Calculated properties

[HSE06] Fr5CuO2Te in P4/mmm, #123, biaxial ε∥ = -1%, (110) plane: theoretical smallest direct gap = 1.506 eV
[DD-r2SCANH] Li3InAl2S6 (lithium indium aluminum sulfide) in I-4, #82: theoretical smallest direct gap = 5.156 eV
[HSE06] NaSnIrH6 (sodium tin iridium hydride) in P3m1, #156: theoretical smallest direct gap = 2.699 eV
[SCAN+rVV10] CdI2-type HfSe2, at 1 GPa: theoretical smallest direct gap = 1.654 eV; vs expt.: HfSe2 (1T, P-3m1) at ambient pressure: smallest direct gap 2.02 eV (reflectivity)
[r2SCAN] CsRbMgSe2 (cesium rubidium magnesium selenide) in I-4m2, #119: theoretical smallest direct gap = 1.725 eV
[HSE06] CdHgS2 in P3m1: theoretical smallest direct gap = 1.131 eV
[MGGAC] Pb5ZnS6 (lead zinc sulfide) in P-3m1, #164, keeping the Pb5CdS6 lattice: theoretical smallest direct gap = 0.896 eV
[r2SCAN+D3(BJ)] TiPtSSe3 in Pm, +1.5% biaxial strain in the (100) plane, other dimensions held: theoretical smallest direct gap = 0.570 eV
[PBE0-1/3] Hf3ZrO8 (hafnium zirconium oxide) in P-4m2, #115, biaxial ε∥ = -1.5%, (100) plane: theoretical smallest direct gap = 7.540 eV
[WC] MgHfN2 (magnesium hafnium nitride) in R-3m, #166, keeping the MgTiN2 lattice: theoretical smallest direct gap = 1.809 eV
[HSE06] PbSi5 (lead silicide) in C2/m, #12, biaxially strained by +2.4% in the (001) plane, cell otherwise fixed: theoretical smallest direct gap = 0.662 eV, energy relative to the unstrained cell = 15.48 meV/atom, mean in-plane stress, positive in tension = 4.310 GPa
[HLE17] CsH2N in P1, #1: theoretical smallest direct gap = 3.371 eV
[optB88-vdW] NaICl2 in P63/mmc, #194: theoretical smallest direct gap = 0.924 eV
[PBEsol] Cu2HgO4 (copper mercury oxide) in I41/amd, #141: theoretical smallest direct gap = 0.828 eV
[HSE06] KCa2InI6 (potassium calcium indium iodide) in R3, #146: theoretical smallest direct gap = 3.953 eV
[HSE06] Ga2Te5 (gallium telluride) in I4/m, #87, [100] axis strained uniaxially by +0.75%: theoretical smallest direct gap = 1.714 eV, energy relative to the unstrained cell = 0.196 meV/atom, uniaxial stress, positive in tension = 0.254 GPa; vs expt.: Ga2Te5 (I4/m): smallest direct gap 1.36 eV (film, optical absorption corrected for scattering)
[optB88-vdW] Ca2SiSe5 in Cm, #8: theoretical smallest direct gap = 0.490 eV
[B3PW91] SrMg5As4 (strontium magnesium arsenide) in P-3m1, #164: theoretical smallest direct gap = 2.310 eV
[rSCAN] CsRb2At3 in P-3m1, -0.5% biaxial strain in the (0001) plane: theoretical smallest direct gap = 3.496 eV
[rSCAN] Mg3STe2 in P-3m1, #164, biaxial ε∥ = +2%, (10-10) plane: theoretical smallest direct gap = 1.626 eV
[BLYP+D3] KBa2BiO (potassium barium bismuth oxide) in P4/mmm, #123, keeping the KBa2SbO lattice: theoretical smallest direct gap = 0.330 eV
[r2SCAN] Mg3ZnO4 in P3m1, +2% uniaxial strain along [0001]: theoretical smallest direct gap = 2.626 eV
[AK13] Sc2GaN3 (scandium gallium nitride) in P21/m, #11, keeping the Sc2InN3 lattice: theoretical smallest direct gap = 1.575 eV
[HSE06] CdMg3Se2STe in Cm: theoretical smallest direct gap = 2.513 eV